Task: estimate the DFT-r2SCAN result for trigonal ordered Cd0.2Zn0.8Te [#156] ((0001) biaxial strain, ε = -1%).
Answer: V/N 29.4 A^3/atom

Task: estimate the SCAN+rVV10 result for tetragonal TiCoAg [#107].
Answer: V/N 14.1 A^3/atom

Task: estimate the DFT-HSE06 result for orthorhombic ScGaAl [#51].
Answer: V/N 17.9 A^3/atom

Q: What does DFT-PBEsol give for rhombohedral NaCuF6 [#166] (at 1.5 GPa)?
A: The V/N is 11.5 A^3/atom.

Task: estimate the r2SCAN+D3(BJ)-ATM result for Rb2TlNO4 [Imm2].
Answer: V/N 17.3 A^3/atom

Q: What does DFT-r2SCAN give for orthorhombic CdHg2S3 [#44]?
A: The V/N is 25.8 A^3/atom.

Task: estimate the DFT-PBEsol result for tetragonal LuBi2O4Cl [#123].
Answer: V/N 16.0 A^3/atom
Experimentally, it has a volume of 16.18 Å³/atom (diffraction).

Q: What does PET-OMat-S (machine-learned potential) give for MoNi3 [Pm-3n]?
A: The V/N is 12.1 A^3/atom.
Measurements on MoNi3 (Pmmn) find a volume of 11.90 Å³/atom (diffraction).

Q: What does DFT-PBEsol give for Hf3NbC2N2 [Cmmm]?
A: The V/N is 11.5 A^3/atom.

Q: What does DFT-r2SCAN give for Ca5Ag [P4/mmm]?
A: The V/N is 36.8 A^3/atom.

Q: What does DFT-PBEsol give for SbInTe3 [P21/m]?
A: The V/N is 31.6 A^3/atom.

Q: What does DFT-r2SCAN give for orthorhombic Sc2Ni2Ge [#71] ((010) biaxial strain, ε = +3%)?
A: The V/N is 16.3 A^3/atom.